Calculated properties

CuPbF$_{6}$ (space group P$\bar{1}$, No. 2) by r2SCAN+U → average volume per atom 13.7 Å3/atom
BiCa$_{2}$K$_{2}$P (space group P4mm, No. 99) by r2SCAN+rVV10 → average volume per atom 35.3 Å3/atom
VLi$_{2}$KO$_{4}$ (space group I$\bar{4}$2m, No. 121) by r2SCAN → average volume per atom 12.4 Å3/atom
C$_{4}$H$_{4}$N$_{4}$O$_{8}$ (space group P$\bar{1}$, No. 2) by r2SCAN+rVV10 → average volume per atom 10.0 Å3/atom [experiment: volume 10.70 Å³/atom (diffraction)]
Ga$_{6}$CuCo$_{5}$ (space group P2/m, No. 10) by r2SCAN → average volume per atom 11.9 Å3/atom
Ru$_{2}$CoLa$_{6}$ (space group P2$_{1}$/c, No. 14) by r2SCAN → average volume per atom 29.4 Å3/atom
Y$_{5}$PTe$_{4}$ (space group I4/mmm, No. 139) by r2SCAN+rVV10 → average volume per atom 27.7 Å3/atom
PdBr3F (space group C2/m) by r2SCAN → average volume per atom 23.5 Å3/atom
Pb2InUS6 (space group R3) by r2SCAN+rVV10 → average volume per atom 25.4 Å3/atom
CdNa$_{2}$TeS (space group P3m1, No. 156) by r2SCAN+rVV10 → average volume per atom 25.8 Å3/atom
Al$_{3}$Pd$_{4}$Sc$_{2}$ (space group Cmce, No. 64) by r2SCAN → average volume per atom 16.6 Å3/atom
Ba8Bi3AsBr4 (space group R-3m) by r2SCAN+rVV10 → average volume per atom 41.4 Å3/atom
terbium manganese germanide (TbMn6Ge6) (space group P6/mmm) by r2SCAN → average volume per atom 14.6 Å3/atom
ZnCu$_{14}$Pt (space group Amm2, No. 38) by r2SCAN → average volume per atom 11.9 Å3/atom
Al$_{2}$AgSc (space group P4/mmm, No. 123) by r2SCAN → average volume per atom 17.6 Å3/atom
Ni$_{5}$HgBr$_{12}$ (space group C2/m, No. 12) by r2SCAN+U+rVV10 → average volume per atom 24.6 Å3/atom
Ga$_{4}$Ca$_{3}$Ge$_{2}$ (space group C2/m, No. 12) by r2SCAN → average volume per atom 22.4 Å3/atom
Cu$_{5}$Pt$_{2}$Pd (space group I4/mmm, No. 139) by r2SCAN → average volume per atom 12.9 Å3/atom
InZnF$_{3}$ (space group Cmcm, No. 63) by r2SCAN+rVV10 → average volume per atom 14.5 Å3/atom
MnSb$_{3}$ (space group Im$\bar{3}$, No. 204) by r2SCAN+rVV10 → average volume per atom 27.2 Å3/atom
MgGd$_{2}$O$_{2}$Se$_{2}$ (space group P4$_{2}$/nmc, No. 137) by r2SCAN → average volume per atom 19.9 Å3/atom
HfTi4Nb (space group P21/m) by r2SCAN → average volume per atom 18.5 Å3/atom
Ca2AlRuO6 (space group P4/mmm) by r2SCAN → average volume per atom 10.9 Å3/atom
Co$_{3}$CaGe$_{2}$ (space group P6/mmm, No. 191) by r2SCAN → average volume per atom 14.8 Å3/atom